DFT (LDA) predicts that CaGeF<sub>6</sub> (R-3, No. 148) (remark: doubtful: it includes the strain energy of another functional's geometry) has an E<sub>f</sub> of -3.3 eV per atom.
DFT-r2SCAN gives HgHfF6 (R-3) (remark: doubtful: it relaxed to a cell whose proportions differ from the given one's by over 8%; without LO-TO splitting) a highest Γ-point phonon frequency of 618 cm^-1.
DFT-r2SCAN predicts that ZnHgSi<sub>2</sub>O<sub>6</sub> (R3, No. 146) has a frequency of the lowest Γ-point optical mode (negative values denote imaginary frequencies) of 74.07 cm^-1.
DFT-r2SCAN predicts that GaAlB<sub>2</sub>P<sub>4</sub> (Cm, No. 8) has a mean atomic volume of 16 Å3/atom.
HISS gives NaInSe2 (P-3m1) (-1% biaxial strain in the (0001) plane) a computed smallest direct gap of 2.516 eV.
DFT-PBEsol predicts that orthorhombic cadmium diphosphide (+1.2% biaxial strain in the (001) plane) has a computed smallest direct gap of 1.726 eV. Experiment gives unstrained CdP2 (P43212) a band gap of 2.02 eV (single crystal, 293 K).
DFT-r2SCAN predicts that ScSb (P63/mmc) (at 0.5 GPa) has a mean atomic volume of 26 Å3/atom. In the lab, ScSb (Fm-3m) at ambient pressure shows a volume of 25.05 Å³/atom (diffraction).
DFT-r2SCAN gives calcium metavanadate (CaV<sub>2</sub>O<sub>6</sub>) (C2/m, No. 12) a shortest O–neighbor distance in the first coordination shell of 1.621 Å and a longest O bond length in the first coordination shell of 1.986 Å.
BLYP gives HgPdAu<sub>6</sub> (I4/mmm, No. 139) a mean atomic volume of 19 Å3/atom.
DFT-PBEsol predicts that MgCd<sub>2</sub>SeTe<sub>2</sub> (P3m1, No. 156) has a mean atomic volume of 32 Å3/atom.
DFT-PBEsol gives TiNbZn (Imm2, No. 44) a frequency of the lowest Γ-point optical mode (negative values denote imaginary frequencies) of 163.8 cm^-1, a λ of 0.359 and a conduction-electron mean free path at 300 K of 5.385 nm.
r²SCAN+SOC predicts that TiTaGaC (P-3m1, No. 164) (+3% biaxial strain in the (0001) plane) has a computed band-gap energy of 0.0 eV.
DFT-PBEsol predicts that Pt2NiRu5 (I4/mmm) has a mean atomic volume of 13 Å3/atom.
mBJ gives HgMg<sub>3</sub>Se<sub>3</sub>Te (P3m1, No. 156) (-2.4% biaxial strain in the (11-20) plane) a computed band-gap energy of 1.4 eV.
DFT-HSE06 gives Rb<sub>2</sub>AlH<sub>5</sub> (P4/mmm, No. 123) an average electron effective mass of 0.50 m_0.
MACE-MPA-0 (machine-learned potential) predicts that Ti<sub>4</sub>TaC<sub>4</sub> (I4/m, No. 87) has an incompressibility of 251 GPa.
DFT-PBEsol predicts that calcium peroxide (CaO<sub>2</sub>) (Cmcm, No. 63) has a mean atomic volume of 14 Å3/atom.
PBEsol+DMFT gives HfVS<sub>2</sub>Se<sub>2</sub> (P2/m, No. 10) a largest persistent d-electron local moment in the paramagnet of 1.042 Bohr magnetons, a maximum instantaneous local moment of a d shell of 1.964 Bohr magnetons and a mass enhancement factor of 1.866.
DFT-r2SCAN gives CaRhO6Br (P312) a ρ of 4.778 g/cc, an avg. NN distance r<sub>NN</sub> of 1.932 Å, a lattice parameter along the a axis of 5.057 Å, a unit cell dimension c of 5.004 Å and a ⟨d<sub>NN</sub>⟩ (Br site, 6-fold coordination) of 1.865 Å.
SevenNet-0 (machine-learned potential) gives lutetium niobate (LuNbO<sub>4</sub>) (P2<sub>1</sub>/c, No. 14) a mean atomic volume of 13 Å3/atom.
DFT-r2SCAN gives Sr2ZnO3 (Immm) an E<sub>f</sub> of -2.3 eV per atom.
DFT-HSE06 gives Ba2SF2 (P-3m1) a computed smallest direct gap of 4.579 eV.
r²SCAN+SOC gives Mg<sub>2</sub>ZrPt<sub>3</sub> (P4/mmm, No. 123) (on the lattice of Mg2TaPt3) a density of states within about 0.2 eV of the Fermi energy of 0.386 states/eV per atom.
DFT-r2SCAN predicts that Hf<sub>4</sub>CuN<sub>2</sub>S (P-6m2, No. 187) has a mean atomic volume of 15 Å3/atom.
DFT-r2SCAN predicts that BaCuAgVS<sub>4</sub> (C2, No. 5) has a net spin moment of 0.1 μB per atom.
DFT-r2SCAN predicts that TlGaF<sub>6</sub> (R-3, No. 148) (remark: without LO-TO splitting) has a highest Γ-point phonon frequency of 595 cm^-1.
DFT-r2SCAN predicts that CuGaGe (P4/nmm, No. 129) has a density of states within about 0.2 eV of the Fermi energy of 0.369 states/eV per atom, a ħω_p (directional average) of 7.471 eV, an ω<sub>p</sub> (basal plane) of 7.569 eV, a Drude plasma frequency for light polarized along c of 7.269 eV, a bulk resistivity × MFP, directional mean of 9.525 10⁻¹⁶ Ω m² and an in-plane ρλ product of 9.313 10⁻¹⁶ Ω m².
MS-B86bl gives Zr3Si (Pm-3n) an E<sub>f</sub> of -0.3 eV per atom. As measured, Zr3Si (P42/n) has a formation enthalpy of -52 kcal/mol (single crystal, 298.15 K).
MACE-MPA-0 (machine-learned potential) gives La3CuNi (Cmcm) (remark: doubtful: the cell and its end members may not have kept one structure) an excess enthalpy over a mechanical mixture of I4/mmm La<sub>3</sub>Cu<sub>2</sub> and I4/mmm La<sub>3</sub>Ni<sub>2</sub> of 4.456 meV atom⁻¹.
DFT-HSE06 gives PdTeSe<sub>4</sub> (P2/m, No. 10) a density of states within about 0.4 eV of the Fermi energy of 0.246 states/eV per atom and an ω<sub>max</sub>(Γ) of the simulation cell of 242.4 cm^-1.
MACE-MPA-0 (machine-learned potential) gives MgCdZn<sub>5</sub>O<sub>7</sub> (R3m, No. 160) an incompressibility of 118 GPa.
DFT-HSE06 gives zinc-blende ZnSe (F-43m) a computed band-gap energy of 2.4 eV. In the lab, ZnSe (F-43m) shows a band gap of 2.6 eV (300 K).